Mo1 O4 W1 (Cm) was studied in PBE+D3(BJ) (remark: doubtful), where its effective mass of electrons equals 0.64 m_0.
Within GGA-PBEsol, Ir1 Mo4 Nb2 Pt1 (Pm) (uniaxially strained by -0.8% along [010]) is found to have a density of states within about 0.2 eV of the Fermi energy of 1.105 states/eV per atom.
Within PET-MAD-S 1.6 (machine-learned potential), AlN (F-43m) (+2.25% biaxial strain in the (111) plane, other dimensions held) is found to have a strain energy of 15.88 meV/atom and a mean in-plane stress σ_∥ (positive = tensile) of 10.40 GPa.
N1 W1 (P6_3mc) (-3.6% biaxial strain in (0001), no Poisson relaxation) was studied in PET-MAD-S 1.6 (machine-learned potential), where its lowest zone-centre optic mode frequency (negative when imaginary) equals 75.64 1/cm.
Ga1 In1 Lu2 O6 (P-6m2) was studied in DFT-LDA, where its direction-averaged hole mass m_h (harmonic mean) equals 1.198 m_0.
As1 F2 Na5 (P4/mmm) (at p = 12 GPa) was studied in PBE+D3(BJ), where its density of states within about 0.2 eV of the Fermi energy equals 0.177 states/eV per atom.
Al1 Mg6 Sn1 (P-6m2) (+2.25% biaxial strain in (11-20), no Poisson relaxation) was studied in GGA-PBE, where its mean nearest-neighbour distance equals 3.113 Å, its minimum first-shell coordination distance d_min of Mg equals 3.081 Å and its maximum first-shell bond length around magnesium equals 3.255 Å.
Within r2SCAN+D3(BJ), rock salt AlSb is found to have a formation energy per atom of 0.03 eV per atom. Measurements on AlSb (F-43m) find a formation enthalpy of -50.2 kJ/mol.
Hf2 Se6 Zr1 (P-3m1) was studied in SevenNet-0+D3(BJ) (machine-learned potential), where its lowest zone-centre optic mode frequency (negative when imaginary) equals 18.75 1/cm.
Hf1 Li2 O6 W1 (P4/m) was studied in WC (remark: doubtful), where its direction-averaged hole mass m_h (harmonic mean) equals 1.815 m_0.
As1 Ga1 In1 N1 (R3m) was studied in PET-OMat-S (machine-learned potential), where its formation energy per atom equals 0.18 eV per atom.
tetragonal SrTiO3 (I4/mcm) (-1.5% (001) biaxial strain) was studied in rigid-ion Morse (force field) (remark: doubtful), where its average volume per atom equals 11.9 A^3/atom. In the lab, unstrained SrTiO3 (I4/mcm) shows a volume of 11.84 Å³/atom (diffraction).